In the lab, CdS (F-43m) shows a density of 4.82 g/cm³ (cubic). In the lab, CdS (P63mc) shows a cohesive energy of 131.6 kcal/mol. Within r2SCAN meta-GGA, cubic CdS (F-43m) is found to have a mass density of 4.72 g/cm^3, an energy above the convex hull of competing phases of -414 meV/atom and a cohesive energy of 2.82 eV/atom.
KNaHF (R3m) was studied in r2SCAN meta-GGA, where its ΔE_f equals -1.57 eV/atom.
Within HSE06 hybrid DFT, ordered Ba0.5Sr0.5O (R-3m) is found to have a ΔE_f of -2.64 eV/atom.
Within r2SCAN+rVV10, the (031) surface of (ClF2)(BF4) (Amm2) (remark: perhaps lowered by a distortion) is found to have a surface energy per unit area of 0.20 J/m^2.
MnF4 (I41md) was studied in r2SCAN+U, where its volume equals 11.4 Å³/atom.
Within a fit to the RPA's screening (on r2SCAN's bands), CsLaIn4I8 (P1) is found to have an inverse screening length μ of 1.13 Å⁻¹.
Sr7Zr4Nb4O24 (R3) was studied in DFT (PBEsol), where its mass density equals 5.46 g/cm^3, its energy above the convex hull of competing phases equals 23 meV/atom and its density of states at the Fermi level equals 0.21 per eV per atom.
Within r2SCAN meta-GGA, LiMgAuAl2O5 (P21/m) is found to have a theoretical Kane energy parameter of the lowest vertical band-to-band transition of 0.04 eV.
BiSiS3 (R-3) was studied in optB86b-vdW, where its theoretical direct band gap equals 1.09 eV.
LaCuGe3 (I4mm) was studied in r2SCAN meta-GGA, where its volume equals 19.7 Å³/atom.
Within r2SCAN meta-GGA, a (310)-oriented surface of La2C3 (I-43d) is found to have a surface energy per unit area of 0.86 J/m^2.
CsNaGa2Sb8 (Pmn21) (temperature: 600, bands: hse06, carriers: electrons, doping: 19) was studied in r2SCAN's bands fitted to HSE06's (with spin-orbit coupling), where its bandgap of the input band structure (HSE06 with SOC) equals 0.74 eV.
Within G0W0@r2SCAN, with spin-orbit coupling where it matters, at 300 K, Rb4ZnP2 (R-3m) is found to have a conduction-band density of states mass from G₀W₀ of 0.29 m₀.
Ru2HfSi (Fm-3m) was studied in r2SCAN+rVV10, where its mass density equals 11.78 g/cm^3, its energy above the convex hull of competing phases equals -88 meV/atom and its cohesive energy equals 7.08 eV/atom.
Y3S3Cl (Pm-3m) was studied in r2SCAN meta-GGA, where its magnetic moment equals 0.00 μB/atom.
In experiments on MnCoSn (Ni2In type, P63/mmc), the density is 9.17 g/cm³ (295 K, X-ray density, X-ray powder diffraction). MnCoSn (Cmcm) was studied in r2SCAN meta-GGA, where its mass density equals 8.31 g/cm^3, its energy above the convex hull of competing phases equals 118 meV/atom, its cohesive energy equals 3.76 eV/atom and its density of states at the Fermi level equals 0.37 per eV per atom.
Within r2SCAN meta-GGA, Li2CoSi3 (P63/mmc) is found to have a ΔE_f of -0.30 eV/atom.
TlNi8F24 (Pm-3) was studied in r2SCAN meta-GGA, where its ΔE_f equals -1.99 eV/atom.
Within r2SCAN meta-GGA, CsB2AsO6 (Pna21) is found to have a ΔE_f of -2.12 eV/atom.
Measurements on SnO2 (P42/mnm) find a band gap of 3.6 eV (bulk) and a density of 7 g/cm³ (288 to 298 K). Within HSE06 hybrid DFT, anatase-type SnO2 (I41/amd) is found to have a theoretical direct band gap of 3.95 eV, a mass density of 6.17 g/cm^3 and an energy above the convex hull of competing phases of 67 meV/atom.
Li2MgAlBTe5 (C2221) was studied in B3LYP, where its magnetic moment equals 0.00 μB/atom.
Within an optimally tuned hybrid (PBE-based), ScInSe2 (R-3m) is found to have a tuned amount of Fock exchange in the short range of 27.2 % and a WF spread Ω for the orbital used to tune the hybrid of 2.86 Å².
LaCu2O4 (C2/m) was studied in r2SCAN+U, where its FM stabilisation energy against the most favourable competing order equals -14 meV per magnetic atom.
Cs4CdGa12Sb6P4 (Cm) was studied in r2SCAN meta-GGA, where its magnetic moment equals 0.00 μB/atom.
Within perturbation theory (r2SCAN), IrSbTe (P213) (temperature: 900, bands: hse06, carriers: holes, doping: 19) is found to have an optical dielectric constant (AMSET input) of 17.8.
CaCuZnAl3 (P-6m2) was studied in r2SCAN meta-GGA, where its magnetic moment equals 0.00 μB/atom.
ordered HgAs0.5P1.5 (Pc) (temperature: 600, bands: hse06, carriers: holes, doping: 19) was studied in strained cells' stresses (r2SCAN+rVV10), where its longitudinal modulus used as AMSET input equals 100 GPa.
Within r2SCAN meta-GGA, a (231)-oriented surface of Si12C13P (I-4) is found to have a surface energy per unit area of 3.45 J/m^2.
Within r2SCAN+rVV10, Nd2AlTiO5N (P21/m) is found to have a volume of 11.2 Å³/atom.
CaY2S3 (C2/m) was studied in r2SCAN meta-GGA, where its K_0 equals 86 GPa.
Within Boltzmann equation in r2SCAN+rVV10, zinc-blende MgSe (F-43m) (temperature: 300) is found to have a Tr(κ_L)/3 at 300 K from DFT (r2SCAN) and the Boltzmann transport equation of 25.37 W m-1 K-1, a lattice thermal conductivity along the least conductive direction at 300 K (dispersion-corrected r2SCAN) of 25.4 W m-1 K-1, a lattice thermal conductivity anisotropy ratio κ_max/κ_min at 300 K (BTE, r2SCAN) of 1.00, a mean relative spectral width of the phonon modes at 300 K from Boltzmann transport theory at the r²SCAN level of 0.69 % and a coherence fraction κ_C/(κ_P + κ_C) at 300 K from r2SCAN BTE calculations of 0.69 %.
Measurements on SrCd2Sb2 (P-3m1) find a volume of 30.04 Å³/atom (diffraction). SrCd2Sb2 (Pnma) was studied in r2SCAN meta-GGA, where its volume equals 30.6 Å³/atom.